ordered Si₀.₃₇₅Ge₀.₆₂₅ (Cm, no. 8), +0.5% biaxial strain in the (001) plane; DFT-LDA; average volume per atom: 21.0 A^3/atom
Ba2TiSnO6 (Fm-3m); DFT (PBE); average volume per atom: 13.8 A^3/atom
CuInW2O8 (C2/c), +1% biaxial strain in the (001) plane; AM05; average volume per atom: 11.8 A^3/atom [lab value: unstrained CuInW2O8 (C2/c): volume = 11.68 Å³/atom (diffraction)]
inverse perovskite Ca₃SnO; r2SCAN+rVV10; average volume per atom: 22.1 A^3/atom [lab value: volume = 22.59 Å³/atom (diffraction)]
rock-salt GaN (Fm-3m), +1.6% uniaxial strain along [111]; DFT-LDA; average volume per atom: 9.2 A^3/atom [lab value: unstrained GaN (P63mc): volume = 11.52 Å³/atom (diffraction)]
ordered Ge₀.₅Si₀.₅O₂ (Cmmm, no. 65); SevenNet-l3i5 (machine-learned potential); average volume per atom: 8.8 A^3/atom
Ti₃Nb₂N₅ (R-3m, no. 166), at 12 GPa; PET-OMat-S (machine-learned potential); average volume per atom: 9.8 A^3/atom
VMoO₂ (P-3m1, no. 164); DFT (PBE) (remark: doubtful); average volume per atom: 9.7 A^3/atom
K3Cl2Br (I4/mmm), +3% uniaxial strain along [110]; PBE+D3(BJ); average volume per atom: 33.5 A^3/atom
W2MoSi6 (C2/m), -0.5% biaxial strain in the (010) plane; DFT (PBEsol); average volume per atom: 13.2 A^3/atom
ordered Hf₀.₅Zr₀.₅N (P-6m2, no. 187); DFT (PBEsol); average volume per atom: 11.6 A^3/atom
WReO₆ (P4/mmm, no. 123); PET-MAD-S 1.6 (machine-learned potential); average volume per atom: 13.4 A^3/atom
Pb₂HgB₂O₆ (R-3m, no. 166); DFT (PBE); average volume per atom: 13.9 A^3/atom
RbMnSb (P4/nmm, no. 129); DFT (PBE); average volume per atom: 31.5 A^3/atom [lab value: volume = 31.60 Å³/atom (diffraction)]
RuNi (R-3m, no. 166); DFT (PBEsol); average volume per atom: 12.0 A^3/atom
ordered Hf₀.₅Zr₀.₅Se₂ (P-3m1, no. 164), -1% biaxial strain in the (0001) plane; PET-OMAD-S+D3(BJ) (machine-learned potential); average volume per atom: 22.2 A^3/atom